Simulation summary

[PET-OMat-S (machine-learned potential)] SrMg3SiN4 [Cm]: volume = 12.9 Å³ per atom [expt.: SrMg3SiN4 (I41/a): volume = 12.40 Å³/atom (293 K, diffraction)]
[HSE06] AsMgPb₂Sb [Cmc2₁, no. 36]: computed band gap = 0.51 eV
[PBEsol] HfZrO2Se2 [Pmm2], at 2.5 GPa: lowest optical phonon at the zone centre (negative if imaginary) = 31.99 cm⁻¹
[PBEsol] Cu₂GeS₃TeZn [Cm, no. 8], P1 order with 50% unlike pairs (remark: doubtful: the gap is so narrow that the bands may be crossed or inverted): computed band gap = 0.08 eV
[vdW-DF2] Cl₂H₅N [Imm2, no. 44]: computed band gap = 4.84 eV
[SOGGA] PbSeSnTe [Pmm2, no. 25], +1.2% biaxial strain in the (001) plane: volume = 29.7 Å³ per atom
[SCAN] IrLaO₆Sb [P312, no. 149]: reflectance at 589 nm = 16.28 %, refractive index at 589 nm = 2.338, extinction coefficient at 589 nm = 0.166, refractive index at 193 nm = 2.310, extinction coefficient at 193 nm = 1.203
[HSE06] tetragonal NbO₄Y [I4₁/a, no. 88], at 2 GPa: computed band gap = 5.57 eV [expt.: NbO4Y (C2/c) at ambient pressure: optical gap = 4.3 eV (luminescence excitation spectrum)]
[rVV10] C4H6N6S3 [C2/c]: hole mass (harmonic mean over directions) = 1.935 m_e, shear modulus (Hill average) = 7.95 GPa, Young's modulus (Hill average) = 20.62 GPa, Poisson's ratio (Hill average) = 0.297
[r2SCANh] Cd₃MnS₃Se [Amm2, no. 38]: onset of strong absorption (10 per μm) = 3.415 eV, reflectance at 589 nm = 20.52 %, refractive index at 589 nm = 2.654, extinction coefficient at 589 nm = 0.075, refractive index at 193 nm = 2.547, extinction coefficient at 193 nm = 1.253
[PBEsol] As₄Cd₂PbSi [I4̄2m, no. 121]: density of states within about 0.2 eV of the Fermi level = 0.200 states/eV per atom
[HSE06] MgSSeSn [P2/m, no. 10], at 9 GPa: density of states within about 0.2 eV of the Fermi level = 0.041 states/eV per atom
[HSE06] SrIn [R-3m], started as R-3m: volume = 37.0 Å³ per atom
[HSE06+D3] AlAsSe [P21/m]: computed band gap = 1.78 eV
[r2SCAN+rVV10] Pt₅S₈Se₂ [P3̄m1, no. 164] (remark: doubtful: it includes the strain energy of another functional's geometry): energy of formation = -0.49 eV per atom
[HSE06] AlBiO₃ [R3m, no. 160]: energy of formation = -2.13 eV per atom
[r2SCAN+rVV10] Fe₂Ni₉Pb [P4/mmm, no. 123]: density of states within about 0.4 eV of the Fermi level = 0.565 states/eV per atom, spin polarisation near the Fermi level = -48.30 %, largest spin moment on one atom = 3.236 μB
[GFN1-xTB (tight binding)] Pt₂S₂Se₄Ti [P3m1, no. 156] (remark: doubtful: it relaxed to a cell whose proportions differ from the given one's by over 8%): lowest optical phonon at the zone centre (negative if imaginary) = -41.59 cm⁻¹
[PBEsol] C₄Ta₂WZr [C2/m, no. 12]: volume = 11.1 Å³ per atom
[PET-OMAD-S (machine-learned potential)] Au₂CuIn [Pmmn, no. 59]: volume = 16.6 Å³ per atom
[BEEF-vdW] Ag₂As₂BaCa [P3̄m1, no. 164], -1.5% uniaxial strain along [11-20]: energy relative to the unstrained cell = 1.432 meV/atom, uniaxial stress, positive in tension = -1.179 GPa
[rVV10] C₇H₅Br₂NO₂ [P1̄, no. 2], at 1.5 GPa: volume = 11.1 Å³ per atom [expt.: C7H5Br2NO2 (P-1) at ambient pressure: volume = 12.35 Å³/atom (293 K, diffraction)]
[MACE-MPA-0 (machine-learned potential)] GaInSe₃ [P6₃/mmc, no. 194]: shear modulus (Hill average) = 10.19 GPa, Young's modulus (Hill average) = 28.76 GPa, elastic constant C11 = 70.53 GPa, elastic constant C12 = 65.67 GPa, elastic constant C13 = 30.79 GPa, elastic constant C33 = 90.36 GPa
[PBEsol] Ag₁₀Mn [C2/m, no. 12], on the lattice of MnPd10: mean distance to the nearest neighbour = 2.710 Å, mean distance from the Ag site to its 12 nearest neighbours = 2.735 Å
[r2SCAN] Ag₃Ga₂InSe₆ [C2/m, no. 12], +4.5% uniaxial strain along [100] (remark: doubtful: the cells may differ in a second way, such as a distortion that only some of them made, so their differences needn't come from the stated change): density of states within about 0.4 eV of the Fermi level = 0.119 states/eV per atom, energy relative to the unstrained cell = 1.618 meV/atom, uniaxial stress, positive in tension = 1.564 GPa
[r2SCAN] AsBa₂BiCu₂ [P6̄m2, no. 187], P-6m2 order with 0% unlike pairs: density of states within about 0.4 eV of the Fermi level = 0.221 states/eV per atom
[PBEsol] CoNi2Ge4 [R-3m]: volume = 14.2 Å³ per atom
[r2SCAN] Ta2O5 [C2/m]: volume = 17.5 Å³ per atom [expt.: Ta2O5 (Pmmm): volume = 12.73 Å³/atom (diffraction)]
[PBEsol] Co₅Ti [F4̄3m, no. 216], +1.5% biaxial strain in the (001) plane (remark: doubtful): density = 8.236 g/cm³, mean distance to the nearest neighbour = 2.408 Å, shortest distance from Co to its first shell of neighbours = 2.280 Å, longest distance from Co to its first shell of neighbours = 2.821 Å, strain normal to the (001) plane = -1.430 %
[r2SCAN] O₇PbTi₃ [P2₁/m, no. 11], +1.5% uniaxial strain along [010]: lattice constant a = 6.577 Å, lattice constant b = 3.871 Å, lattice constant c = 10.70 Å, density = 5.694 g/cm³, mean distance to the nearest neighbour = 1.918 Å, shortest distance from Ti to its first shell of neighbours = 1.771 Å [expt.: unstrained O7PbTi3 (monoclinic, P21/m): density = 5790 kg/m³]
[r2SCAN] monoclinic AgCNS: volume = 17.8 Å³ per atom [expt.: volume = 18.00 Å³/atom (293 K, diffraction)]
[PBEsol] HgMn₆Se₇ [I4̄m2, no. 119]: computed band gap = 0.00 eV